In experiments on GdCl3 (P63/m), the volume is 24.09 Å³/atom (diffraction). Calculations on hexagonal gadolinium(III) chloride with PBEsol yield an atomic volume of 23 Å³ per atom. Calculations on TaVSe5 (Pm) with optB88-vdW (remark: doubtful: the gap is so narrow that the bands may be inverted) yield a hole effective mass mh* harmonically averaged over directions of 1.430 m_0. Calculations on CsKSnF6 (P3m1) (on the lattice of CsRbSnF6) with r2SCAN yield a computed VBM–CBM gap of 6.4 eV. Calculations on Zr₂PbBaO₆ (Amm2) (at 6 gigapascals) with PET-OMAD-S (machine-learned potential) yield an atomic volume of 14 Å³ per atom. Calculations on CrMo₅Zr₂N₈ (P2/m) with PET-OMat-S (machine-learned potential) yield an atomic volume of 10 Å³ per atom. With PBE, we obtain for GeHf₂C₂Sn (Imm2) a computed VBM–CBM gap of 0.0 eV. With CHGNet 0.3.0 (machine-learned potential), we obtain for Hg₂Ca₃ (P4/mbm) ((110) biaxial strain, ε = +1.5%) a strain energy Es of 1.554 meV atom⁻¹ and a mean in-plane stress σ∥ (positive = tensile) of 0.519 GPa. With r2SCAN, we obtain for V₂FeKO₇ (P2/c) a net magnetization of 0.0 Bohr magnetons per atom. Calculations on Al₂InP₃ (Pmm2) with r2SCAN yield a largest P–ligand distance in the first coordination shell of 2.541 Å. With HSE06, we obtain for a 2D form of SnSTe (cell parameters taken from MoSTe) (remark: doubtful: this k-mesh is coarse for a metal) an electron work function of 5.8 eV. With SevenNet-0 (machine-learned potential), we obtain for Hf₂PbBaO₆ (Amm2) a bulk modulus B0 of 144 GPa. Calculations on HfBaSe₂ (R3m) with MACE-MPA-0 (machine-learned potential) yield a formation enthalpy of -1.0 eV atom⁻¹. Calculations on InAg₂ (P6₃/mmc) with MACE-MPA-0 (machine-learned potential) yield an atomic volume of 20 Å³ per atom. Calculations on Ga₂MgP₂ (R-3m) with MACE-MPA-0 (machine-learned potential) yield a polycrystalline shear modulus in the Voigt-Reuss-Hill approximation of 35.16 GPa, a VRH Young's modulus of 90.60 GPa, a stiffness matrix element C11 of 127.4 GPa, a stiffness matrix element C12 of 45.52 GPa, a stiffness matrix element C13 of 40.43 GPa and a stiffness matrix element C33 of 134.5 GPa. With PBE, we obtain for LiAu₄ (R-3m) ((0001) biaxial strain, ε = -1.5%) an atomic volume of 17 Å³ per atom. Measurements on Sc2O3 (Ia-3) find a band gap of 5.7 eV. Calculations on scandium(III) oxide (Sc₂O₃) (P6/mmm) with PBEsol yield a computed VBM–CBM gap of 1.3 eV. Calculations on ZnSnSeTe (P4/mmm) with PBEsol yield an electronic density of states near the Fermi level (within about 0.2 eV) of 0.308 states/eV per atom and a ⟨vF⟩ of 6.974 10⁵ m/s. With PBEsol, we obtain for ordered AlAs₀.₅Sb₀.₅ (P3m1) ((0001) biaxial strain, ε = -3%) a min. optical phonon freq. at Γ (imag. as negative) of 49.64 1/cm. With PET-OMat-S (machine-learned potential), we obtain for TiVO4 (P-421m) (-3% uniaxial strain along [001], other dimensions held) a strain energy Es of 11.89 meV atom⁻¹ and a uniaxial stress (tension positive) of -12.49 GPa. With PET-OMat-S (machine-learned potential), we obtain for ordered Pd₂Si₀.₅Ge₀.₅ (P-6m2) an atomic volume of 15 Å³ per atom. Calculations on Zn₂MgO₃ (R3) (at 5 gigapascals) with rigid-ion Morse (force field) yield an atomic volume of 11 Å³ per atom. With PBEsol, we obtain for GaInO₃ (Cm) ((001) biaxial strain, ε = +3.6%) a strain energy Es of 16.18 meV atom⁻¹ and a mean in-plane stress σ∥ (positive = tensile) of 6.335 GPa. With rev-vdW-DF2, we obtain for SnCuO2 (Cm) an electronic density of states near the Fermi level (within about 0.2 eV) of 0.303 states/eV per atom. With revPBE, we obtain for Ti₂ZrBa₃O₉ (P4/mmm) a CBM effective mass of 0.67 m_0.